At the revPBE level, tetragonal Cu₄TlSe₃ in P4/mmm shows a ΔH_f of -0.16 eV per atom.
At the PBE+U level, monoclinic Ni₅Li₂Na₆O₁₀ in Cm shows a magnetic moment per atom of 0.09 μB/atom.
At the DFT (PBE) level, orthorhombic PbSi₄C₄Sn in Imm2 shows a N(E) within ~0.2 eV of E_F of 0.171 states/eV per atom.
At the GFN1-xTB (tight binding) level, rhombohedral ordered Ge₀.₂Si₀.₈C in R3m (+3% biaxial strain parallel to (0001)) shows a mean atomic volume of 12.1 Å³/atom.
According to DFT (PBE), Ni2In-type SnMn₂ has a magnetic moment per atom of 2.00 μB/atom. When it is measured, the saturation moment per atom is 0.9 μB.
According to LAK, double perovskite TaYBa₂O₆ in Fm3̄m has a mean atomic volume of 15.5 Å³/atom.
At the DFT (r2SCAN) level, delta′-NbN in P6₃/mmc (uniaxial strain ε = +2% along [0001]) shows a mean atomic volume of 11.0 Å³/atom. Measurements on unstrained NbN (P63/mmc) find a volume of 10.55 Å³/atom (diffraction).
At the DFT (r2SCAN) level, SnSi4C5 in P3m1 (+1.5% biaxial strain in the (0001) plane) shows a hole conductivity effective mass (directional harmonic mean) of 0.592 m₀.
According to HSE06@PBE, rhombohedral BiLiO₃ in R3̄c (lattice fixed to that of LiNbO₃) has a calculated band gap of 2.48 eV. As measured, unstrained BiLiO3 (Pccn) has an optical gap of 1.63 eV (diffuse reflectance).
According to DFT-LDA, high cristobalite (SiO₂) (uniaxial strain ε = +1.2% along [111]) has a strain energy of 1.521 meV/atom and a σ (uniaxial, tension positive) of 2.387 GPa.
At the DFT (PBEsol) level, NiAu4 in Im-3m (on the lattice of NiHg4) shows a mean nearest-neighbour distance of 2.612 Å and an average Au-site bond length (2 nearest neighbors) of 2.612 Å.
According to PET-OMat-S (machine-learned potential), orthorhombic ordered Hf₀.₅Ti₀.₅VO₄ in Imm2 ((001) plane strained biaxially by +1.6%, remaining dimensions unchanged) has a strain energy of 7.860 meV/atom and a mean in-plane stress σ_∥ (positive = tensile) of 6.703 GPa.
According to PET-OMat-S (machine-learned potential), tetragonal NiCo₂Fe₃ in P4/mmm (-3.6% biaxial strain parallel to (001)) has a mean atomic volume of 11.5 Å³/atom.
At the DFT (r2SCAN) level, GeSiN2O in Cc shows a mean atomic volume of 12.8 Å³/atom.
According to LAK, RbAg3O2 in P-3m1 has a calculated minimum direct energy gap of 1.619 eV.
At the DFT (r2SCAN) level, body-centered cubic Au shows a mean atomic volume of 17.6 Å³/atom. In experiments on Au (Fm-3m), the volume is 16.96 Å³/atom (diffraction).
According to DFT (PBE), tetragonal MoTiSr₂O₆ in P4/mmm has a N(E) within ~0.2 eV of E_F of 0.264 states/eV per atom.
According to DFT (PBE), La2YAlO6 in P3m1 has a calculated band gap of 2.61 eV.
At the DFT (r2SCAN) level, AgInO2 in P4/mmm (remark: doubtful: it includes the strain energy of another functional's geometry) shows a ΔH_f of -0.68 eV per atom.
According to DFT (PBE), rhombohedral ZnPbSeTe in R3m has a density of 5.886 g cm⁻³, a mean nearest-neighbour distance of 2.720 Å, a unit cell dimension a of 4.206 Å, a unit-cell parameter c of 26.47 Å and an average Pb-site bond length (4 nearest neighbors) of 3.152 Å.
At the DFT (PBEsol) level, PbZrO2Se in P4/mmm shows a m_e* of 0.13 m₀.
At the DFT (PBE) level, tetragonal VO in I4/mmm (+1.8% [110]/[001] shear strain) shows a N(E) within ~0.4 eV of E_F of 0.537 states/eV per atom, a largest single-site spin moment (m_max) of 2.010 Bohr magnetons, a strain energy of -0.135 meV/atom and a shearing stress of -0.185 GPa.
At the HSE06+D3(BJ) level, monoclinic ordered InP₀.₂₅As₀.₇₅ in Cm shows a calculated band gap of 0.38 eV.
According to DFT-LDA, hexagonal MoHfN₂ in P6̄m2 has a N(E) within ~0.2 eV of E_F of 0.621 states/eV per atom and an average Fermi velocity of 2.869 10⁵ m/s.